Calculated properties

Compound  Space group  System  Method  Remark  Result  expt.
Zr2TiZn3  P4/mmm  (101) surface, slab thickness = 9.2 Å  HISS  -  average DOS within approximately ±0.2 eV of the Fermi level 0.668 states/eV per atom  -
CsRbNbVN4  F-43m  -  r2SCAN meta-GGA  -  electron effective mass 0.34 m0  -
yttrium pentaphosphide  P2_1/m  -  HSE06 hybrid DFT  -  calculated band gap 0.70 eV  -
europium oxybromide  P4/nmm  -  r2SCAN meta-GGA  -  average DOS within approximately ±0.4 eV of the Fermi level 0.634 states/eV per atom; near-E_F spin polarization 96.26 %; maximum local spin moment 5.924 μ_B  -
GaBiO4  Cmmm  S on the O site (SO) (next to 1 Bi and 2 Ga), 1 out of 16  GGA-PBEsol  doubtful: two programs disagree under PBEsol  substitutional energy 2.85 eV  -
Co2FeAl  Fm-3m  Ge substituting for Al, 1 in 8  PBEsol+DMFT  -  largest local d moment surviving at long times in the paramagnet 2.574 μ_B; max. instantaneous d moment 2.780 μ_B  -
ordered Ba0.5Ca0.5Au  P4/mmm  Zr on the Ca site (ZrCa), 1 out of 8  PET-MAD-S 1.6 (machine-learned potential)  -  substitutional energy 0.81 eV  -
Ti2As  P31m  -  r2SCAN+D3(BJ)  -  average DOS within approximately ±0.4 eV of the Fermi level 0.929 states/eV per atom  -
BaMnNiP2  I-4m2  Cr substituting for Mn, 1 in 5  GGA-PBEsol  -  substitutional energy 0.21 eV  -
bismuth phosphide  P2/m  neutral Bi vacancy (VBi), 32-atom host supercell, Bi-rich regime  r2SCAN+SOC  doubtful: it includes the strain energy of another functional's geometry  energy of formation 1.46 eV  -
TiNi2  P63/mmc  Al substituting for Ni (site 1 of 2), 1 in 24  PET-OMat-S (machine-learned potential)  -  substitutional energy -0.72 eV  -
ScTiIr  Pnma  (100) surface, slab thickness = 9.7 Å  GGA-PBEsol  -  workfunction 3.03 eV  -
Hf3ZrO  P1  C substituting for O (next to 5 Hf and 1 Zr), 1 in 6  r2SCAN meta-GGA  doubtful  substitutional energy 3.67 eV  -
hexagonal gadolinium oxide  -  Ru on the Gd site (RuGd), 1 out of 12  r2SCAN+SOC  doubtful  total magnetic moment per cell 77.67 μ_B; maximum local spin moment 6.735 μ_B; maximum absolute site-resolved orbital moment m_orb 0.317 μ_B  -
LaAsTe  Pnma  -  CAM-B3LYP  doubtful  calculated band gap 2.72 eV  -
In2Ga5P6As  P1  neutral P vacancy (VP) (site 1 of 6), 42-atom cell, chemical potentials of the pure elements  r2SCAN+rVV10  -  energy of formation 2.92 eV  -
ScCoPtGa  F-43m  (110) surface, slab thickness = 6.5 Å  r2SCAN meta-GGA  -  net spin moment 0.26 μ_B/atom  -
ordered K1.25Li0.75O  P-43m  -  HSE06+BSE  -  exciton binding energy (lowest direct state) 0.774 eV; n_BSE(589 nm) 2.018  -
Hf2Nb3TiC6  C2/m  (100) surface, slab thickness = 9.5 Å  GGA-PBEsol  -  workfunction 3.70 eV  -
La2Ag4InGa3  P-4m2  Si substituting for In, 1 in 4  r2SCAN+SOC  doubtful: it includes the strain energy of another functional's geometry  substitutional energy 0.23 eV  -
V6Ni3Pt  Amm2  -  PET-OMat-S (machine-learned potential)  -  heat of formation -0.23 eV atom⁻¹  -
SrCu2Se2  P-3m1  (11-20) surface, slab thickness = 4.1 Å  r2SCAN+D3(BJ)  -  electron affinity 2.29 eV  -
Cr3Pd  Pm-3n  -  GGA-PBEsol  -  VRH Poisson's ratio 0.384; polycrystalline longitudinal sound velocity 6.218 km s⁻¹; transverse wave speed c_T in a polycrystalline solid 2.698 km s⁻¹; Debye temperature from elastic constants 394.7 K  -
Sc2PBi  R-3m  Hf on the Sc site (HfSc), 1 out of 14  vdW-DF-cx  -  average DOS within approximately ±0.4 eV of the Fermi level 0.421 states/eV per atom  -
Cu3Nb2O8  P-1  (010) surface, 14.4 Å film  vdW-DF2  not the ground state; doubtful  workfunction 4.08 eV  -
La8Ir3Te4Se  R-3m  neutral Ir vacancy, 32-atom cell, from the pure elements  GGA-PBEsol  -  energy of formation 1.55 eV  -
ordered PdIn0.75Al0.25  P4/mmm  (110) surface, slab thickness = 11.1 Å  HSE06 hybrid DFT  -  calculated band gap 0.00 eV  -
Y10In3Sn3  P-62m  Pb substituting for Sn, 1 in 6  r2SCAN meta-GGA  -  length of lattice vector a 8.970 Å; length of lattice vector c 6.701 Å; average distance from the dopant site to its 11 nearest neighbors 3.406 Å; per-atom volume change ΔV/V_0 0.221 %  -
Sr2Zn4AlGe3  P-4m2  neutral Zn vacancy (VZn) (site 3 of 3), 30-atom cell, chemical potentials of the pure elements  HSE06 hybrid DFT  doubtful: it includes the strain energy of another functional's geometry  energy of formation 0.80 eV  -
TiMo2NbSe8  Pmm2  neutral Se vacancy (VSe) (next to 2 Mo and 1 Ti), 24-atom supercell  rVV10  -  average DOS within approximately ±0.4 eV of the Fermi level 0.557 states/eV per atom  -
zinc metavanadate  Amm2  -  GGA-PBEsol  -  V/N 14.8 Å³/atom  ZnV2O6 (C2): volume = 11.07 Å³/atom (diffraction)
OsTlO3  R-3  -  GGA-PBEsol  -  length of lattice vector a 5.344 Å; length of lattice vector c 19.88 Å; crystal density 8.968 g/cm^3; mean nearest-neighbor separation 2.059 Å; shortest interatomic distance d_min 1.945 Å  -